DFT (PBEsol) predicts that V₄N (space group Pm3̄m, no. 221) has a volume of 12 Å³ per atom.
r²SCAN+D3(BJ) gives RbCd₂AsSe (space group I4̄m2, no. 119) a volume of 33 Å³ per atom.
r²SCAN+D3(BJ) predicts that SnSSe (space group P3m1, no. 156) (-2.4% isotropic strain within the (0001) plane) has a volume of 24 Å³ per atom.
Measurements on unstrained Co (P63/mmc) find a volume of 11.07 Å³/atom (diffraction). DFT (PBE) gives α-cobalt (-4.5% isotropic strain within the (0001) plane) a volume of 10 Å³ per atom.
PET-OMat-S (machine-learned potential) predicts that K₃Na₃Au₆As₄ (space group Cm, no. 8) has a volume of 27 Å³ per atom.
AM05 predicts that boron subphosphide (space group R3̄m, no. 166) (under 1.5 GPa pressure) has a volume of 9 Å³ per atom.
MACE-MPA-0 (machine-learned potential) predicts that Ru₃IrO₈ (space group C2/m, no. 12) has a volume of 11 Å³ per atom.
PET-OMat-S+D3(BJ) (machine-learned potential) gives WMoS₂Se₂ (space group P6̄m2, no. 187) (+3% isotropic strain within the (0001) plane) a volume of 19 Å³ per atom.
DFT (LDA) gives CoNi₄Si₁₀ (space group R3̄m, no. 166) (-1.5% [0001] uniaxial strain) a volume of 13 Å³ per atom.
DFT (LDA) gives LiAg2H6 (space group P321) a volume of 9 Å³ per atom.
DFT (PBEsol) gives Li4ZrCO6 (space group C2) (at 16 GPa) a volume of 9 Å³ per atom.
DFT (PBE) gives PbCdSeTe (space group R3m) (+2.4% biaxial strain in the (10-10) plane) a volume of 30 Å³ per atom.
DFT (PBEsol) predicts that Ge2Sn2S3Se (space group Pm) has a volume of 22 Å³ per atom.
r²SCAN+rVV10 predicts that Sn₃Si₇ (space group R3m, no. 160) has a volume of 24 Å³ per atom.
GFN1-xTB (tight binding) gives WMoSe4 (space group Pmmn) (+0.5% uniaxial strain along [010]) a volume of 19 Å³ per atom.
Experiment gives LiIn (Fd-3m) a volume of 19.53 Å³/atom (diffraction). MACE-MPA-0 (machine-learned potential) predicts that LiIn (space group R3̄m, no. 166) has a volume of 22 Å³ per atom.
DFT (PBEsol) gives TiNbN₂ (space group P4/mmm, no. 123) (-2.4% isotropic strain within the (001) plane) a volume of 10 Å³ per atom.
Measurements on TiO2 (P42/mnm) find a volume of 10.41 Å³/atom (diffraction). rigid-ion Morse (force field) predicts that titania (space group P6₄22, no. 181) has a volume of 19 Å³ per atom.
When CuAlO2 (R-3m) is measured, the volume is 10.04 Å³/atom (diffraction). DFT (PBEsol) gives copper(I) aluminate (space group Pna2₁, no. 33) a volume of 11 Å³ per atom.
Measurements on unstrained MnSb2S4 (Pnma) find a volume of 22.45 Å³/atom (diffraction). r²SCAN+rVV10 predicts that monoclinic MnSb₂S₄ (+0.75% isotropic strain within the (001) plane) has a volume of 24 Å³ per atom.
PET-MAD-S 1.6 (machine-learned potential) gives WTiRu₂O₈ (space group P2/m, no. 10) (-1.5% [001] uniaxial strain) a volume of 11 Å³ per atom.
PET-OMat-S+D3(BJ) (machine-learned potential) predicts that Mg₂ZnO₃ (space group P3̄m1, no. 164) (+0.8% [0001] uniaxial strain) has a volume of 10 Å³ per atom.
PBE+D3(BJ) predicts that AlBN₂ (space group Imm2, no. 44) has a volume of 10 Å³ per atom.
PET-OMat-S (machine-learned potential) gives In₂AlGaO₆ (space group Cm, no. 8) (+3% isotropic strain within the (100) plane) a volume of 13 Å³ per atom.
DFT (PBEsol) predicts that ZrHfO₄ (space group P4̄m2, no. 115) (+2% isotropic strain within the (001) plane) has a volume of 11 Å³ per atom.
Experiment gives unstrained Li9Ge4 (Cmcm) a volume of 16.61 Å³/atom (diffraction). PET-MAD-S 1.6 (machine-learned potential) predicts that Li9Ge4 (space group P63/mmc) (+2.4% uniaxial strain along [0001]) has a volume of 16 Å³ per atom.
DFT (r2SCAN) gives HfTi₃O₈ (space group P2, no. 3) a volume of 11 Å³ per atom.
Measurements on unstrained Au3Cu (Pm-3m) find a volume of 15.58 Å³/atom (diffraction). PET-OMAD-S (machine-learned potential) predicts that Au3Cu (space group Pm-3m) (+1% uniaxial strain along [001]) has a volume of 16 Å³ per atom.
In experiments on In (I4/mmm), the volume is 25.49 Å³/atom (diffraction). r²SCAN+rVV10 gives indium (space group Fm3̄m, no. 225) a volume of 26 Å³ per atom.
DFT (PBE) gives NaBaHfBiO6 (space group F-43m) a volume of 15 Å³ per atom.
revTPSS predicts that PbSrTi₂O₆ (space group P4/mmm, no. 123) (under 10 GPa pressure) has a volume of 12 Å³ per atom.
DFT (PBEsol) predicts that NaZnHCl₂ (space group Pmmm, no. 47) (under 15 GPa pressure) has a volume of 14 Å³ per atom.